compound; space group; system; measured; theory; remark; result
MnFeS₂; P-4m2; -; -; rev-vdW-DF2; doubtful; formation energy -0.61 eV/atom
MnAl₂Si; P6₃/mmc; -; -; MACE-MPA-0 (machine-learned potential); -; lowest optical phonon at the zone centre (negative if imaginary) 140.9 cm⁻¹
rutile iridium oxide; -; applied [110]–[001] shear of +6.75%; -; DFT (LDA); -; "density of states within about 0.2 eV of the Fermi level 0.459 states/eV per atom; energy relative to the unstrained cell 16.93 meV/atom; shear stress 7.809 GPa"
PtCu₃; P4/nmm; (001)-plane biaxial strain: -1.2%; -; MEAM (force field); -; "energy relative to the unstrained cell 2.054 meV/atom; mean in-plane stress, positive in tension -2.192 GPa"
RhFeP₂; P2₁/m; -; -; PBEsol+DMFT; -; "largest lasting moment of a d shell in the paramagnet 0.104 μB; largest instantaneous moment of a d shell 1.601 μB; mass enhancement of the quasiparticles 1.192"
Pb2Zn3STe4; R3m; -; -; PET-MAD-S 1.6 (machine-learned potential); without LO-TO splitting; highest zone-center phonon frequency 250 cm-1
HfGeW2Si2; Amm2; -; -; DFT (PBEsol); -; calculated band gap 0.00 eV
Cs₂VBr₄I₂; I4/mmm; -; -; DFT (r2SCAN); -; volume 37.4 Å³/atom
rock-salt ZnTe; Fm-3m; -; -; N12-SX; -; "density of states within about 0.2 eV of the Fermi level 0.374 states/eV per atom; mean Fermi velocity 7.303 10⁵ m/s"
α-PbO2-type SnO2; Pbcn; -; SnO2 (Pbcn): band gap = 3.74 eV (film, optical transmission); HSE12s; -; "calculated smallest direct gap 3.504 eV; median energy of the optical transitions 11.35 eV"
Cs₃Nb₂S₁₁; C2/c; -; -; PET-OMAD-S (machine-learned potential); without LO-TO splitting; highest zone-center phonon frequency 513 cm-1
Ba2Mn2O5; P4/mmm; -; -; hybrid DFT (HSE06); not the ground state; net magnetic moment 0.89 μB/atom
InB₅P₃As₃; Cm; -; -; SevenNet-0 (machine-learned potential); -; "shear modulus (Hill average) 34.49 GPa; Young's modulus (Hill average) 94.21 GPa; Poisson's ratio (Hill average) 0.366; Vickers hardness (empirical estimate) 5.208 GPa; longitudinal speed of sound in a polycrystal 5.920 km/s; transverse speed of sound in a polycrystal 2.723 km/s"
Co₉AgCu₂; P-1; ordered P-1 structure with 50% unlike-atom pairs; -; DFT (r2SCAN); -; calculated band gap 0.00 eV
La₂CrAlO₆; P4/mmm; in the Ac₂CrAlO₆ lattice; -; hybrid DFT (HSE06); -; bulk modulus 166 GPa
Fe₆Cu₃PdNi₂; P4/mmm; -; -; hybrid DFT (HSE06); doubtful: it includes the strain energy of another functional's geometry; formation energy -0.01 eV/atom
Au₆In₅; C2/m; -; -; MACE-MPA-0 (machine-learned potential); -; formation energy -0.19 eV/atom
Wadsley–Roth Nb₁₂WO₃₃; -; (100)-plane biaxial strain: +1%; -; DFT (PBEsol); -; calculated smallest direct gap 2.131 eV
Ru4IrNiAl6; P4mm; -; -; SevenNet-l3i5 (machine-learned potential); -; lowest optical phonon at the zone centre (negative if imaginary) 41.04 cm⁻¹
Nb₅Ni; Cmmm; ε_[001] = -1%, uniaxial; -; SOGGA; -; density of states within about 0.2 eV of the Fermi level 1.020 states/eV per atom
BaWAs3; C2/m; -; -; DFT (PBEsol); -; volume 28.0 Å³/atom
FeRu₃; I4/mmm; -; -; DFT (r2SCAN); not the ground state; bulk modulus 266 GPa
CoNiCl₆; P-31m; ε_[0001] = +3%, uniaxial; -; rev-vdW-DF2; -; net magnetic moment 0.12 μB/atom
Zn₄SSe₂Te; Pmm2; -; -; hybrid DFT (HSE06); -; calculated band gap 1.74 eV